Calculated properties

crystal  symmetry  system  theory  remark  result  lab value
Mg3ZnSn2O8  R-3m, No. 166  -  GGA-PBE  -  CBM effective mass 0.24 mₑ  -
InOBr  Pmmn, No. 59  sheet, 2-layer slab  PBE+D3(BJ)  -  electron affinity (EA) 4.92 eV  -
2H-CdI2  P-3m1  sheet, 1 layer  DFT-LDA  -  calculated electronic band gap 2.27 eV  CdI2 (P-3m1): band gap 3.48 eV (an indirect gap, at 77 K, by optical absorption, on a single crystal)
MnReGe2  P21, No. 4  -  SevenNet-l3i5 (machine-learned potential)  -  incompressibility 146 GPa  -
BiGaCS  R3m, No. 160  sheet, 2-layer slab  PBE+D3(BJ)  doubtful  ionization potential (IP) 6.14 eV  -
CoMn  Pm-3m, No. 221  -  GGA-PBEsol  -  magnetic moment 2.00 μ_B/atom  -
MoCrSi4  C2/m  -  r2SCAN+rVV10  -  electronic density of states near the Fermi level (within about 0.4 eV) 0.105 states/eV per atom  -
LaBC  I4mm, No. 107  (100) surface, thickness t = 6.0 Å  LDA+SOC  -  calculated electronic band gap 0.00 eV  -